Computed values

crystal  symmetry  system  method  remark  result  measured
rhombohedral Zn3BeTe4  R3m  -  PBE0-1/3  -  theoretical smallest valence-to-conduction band gap at the same k-point 3.770 eV  -
orthorhombic Ag4NiRh  Pmmm  same cell size and shape as RhPdAg4  HSE06 hybrid DFT  doubtful  spin polarization near the Fermi level -29.51 %  -
trigonal silver aluminum sulfide  P3m1  -  HSE06 hybrid DFT  -  mean atomic volume 18.4 Å³/atom  volume 18.14 Å³/atom (diffraction)
rhombohedral ordered In0.25Ga0.75P  R3m  -  GFN1-xTB (tight binding)  -  lowest zone-center optical phonon frequency (negative if imaginary) 46.25 cm⁻¹  -
triclinic BiTlK2I4Br2  P1  -  r2SCAN meta-GGA  -  ΔEf -1.26 eV atom⁻¹  -
Mg4TaNbN6  C2  -  DFT (PBEsol)  -  lowest zone-center optical phonon frequency (negative if imaginary) 26.07 cm⁻¹; orientationally averaged electronic relative permittivity εr,∞ 8.890; directionally averaged long-wavelength refractive index 2.982  -
monoclinic ScYC  P2/m  +1.6% axial strain in the [010] direction  HSE06 hybrid DFT  -  theoretical band gap Eg 0.00 eV  -
Rb3O4F  I4/mmm  -  MS-B86bl  -  ΔEf -1.12 eV atom⁻¹  -
A15 V3Pt  Pm-3n  +0.75% uniaxial strain along [110]  CHGNet 0.3.0 (machine-learned potential)  -  lowest zone-center optical phonon frequency (negative if imaginary) -30.26 cm⁻¹  -
orthorhombic SnAg2BaS4  I222  -2.4% axial strain in the [010] direction  DFT (PBEsol)  -  mean atomic volume 24.0 Å³/atom  unstrained SnAg2BaS4 (I222): volume 24.78 Å³/atom (diffraction)
In2AlN3  P3m1  -3% biaxial strain in the (0001) plane, other dimensions held  M06-HF  -  theoretical smallest valence-to-conduction band gap at the same k-point 7.730 eV  -
ScBr2Cl  C2/m  -  PET-OMat-S+D3(BJ) (machine-learned potential)  -  bulk modulus 14 GPa  -
tetragonal AlGa2YN4  I-4  -  DFT-LDA  -  mean atomic volume 12.3 Å³/atom  -
cubic Ge3As4  P-43m  -  PET-OMAD-S (machine-learned potential)  -  mean κ_lat (T = 300 K) 8.654 W m⁻¹ K⁻¹; isotropic average of the lattice thermal conductivity tensor at room temperature in the absence of isotopic disorder 8.927 W m⁻¹ K⁻¹  -
trigonal Ga3Zn3Te2SeI3  P31m  same cell size and shape as Hg3Ga3Te2SeI3  HSE06+D3  -  theoretical smallest valence-to-conduction band gap at the same k-point 1.884 eV  -
monoclinic strontium carbide  C2/c  same cell size and shape as BaC2  DFT-LDA  -  theoretical band gap Eg 2.59 eV  -